herzenbergite (SnS), +2% uniaxial deformation along [001]; DFT-r2SCAN; lowest zone-centre optic mode frequency (negative when imaginary): 38.49 cm^-1; κl,avg (300 K): 2.694 W/m·K; average lattice thermal conductivity of the isotopically pure crystal at 300 K: 2.773 W/m·K [expt.: unstrained SnS (Pnma): thermal conductivity 1.918 W/(m K) (polycrystal, 99% dense, 323 K, total conductivity from thermal diffusivity)]
RuRh2Ga3 (space group P4/mmm); DFT-PBEsol; lowest zone-centre optic mode frequency (negative when imaginary): 83.12 cm^-1
InVO4 (space group Cmcm), +1.5% shear strain between [010] and [001]; DFT-PBEsol; lowest zone-centre optic mode frequency (negative when imaginary): 101.7 cm^-1
α-WC, +0.8% uniaxial deformation along [0001]; optPBE-vdW; lowest zone-centre optic mode frequency (negative when imaginary): 541.0 cm^-1
GaAlIn2P2Sb2 (space group Cm, no. 8); PET-MAD-S 1.6 (machine-learned potential); lowest zone-centre optic mode frequency (negative when imaginary): 44.75 cm^-1
SnO (space group Pmn2_1, no. 31), applied [100]–[001] shear of +1.2%; r²SCAN+rVV10; lowest zone-centre optic mode frequency (negative when imaginary): 103.1 cm^-1
InZnLaMg (space group F-43m, no. 216); MACE-MPA-0 (machine-learned potential); lowest zone-centre optic mode frequency (negative when imaginary): 93.37 cm^-1
CdPb3Te4 (space group Pmmm, no. 47), +2% (001) biaxial strain, out-of-plane dimension fixed; GFN1-xTB (tight binding); lowest zone-centre optic mode frequency (negative when imaginary): -40.60 cm^-1